DFT results

Ga2TeSe (space group P-6m2) by GW (G0W0 from PBE) -> calculated E_gap 0.8 eV [lab value: GaTe0.5Se0.5 (alloy, monoclinic, C2/m): band gap 1.8 eV (nanostructure, photoluminescence)]
GaS (space group No. 166) by HSE06@PBE (remark: doubtful: the step to a band edge, which was taken from another method's bands, may not hold here) -> calculated E_gap 2.3 eV [lab value: GaS (3-layer polytype, R-3m): band gap 2.55 eV (film, room-temperature photoluminescence)]
WMoN₂ (space group No. 44), (100) face, 7.2-Å-thick slab by DFT-PBE -> calculated E_gap 0.0 eV
PbSiC₂ (space group No. 156) by HSE06@PBE -> calculated E_gap 1.0 eV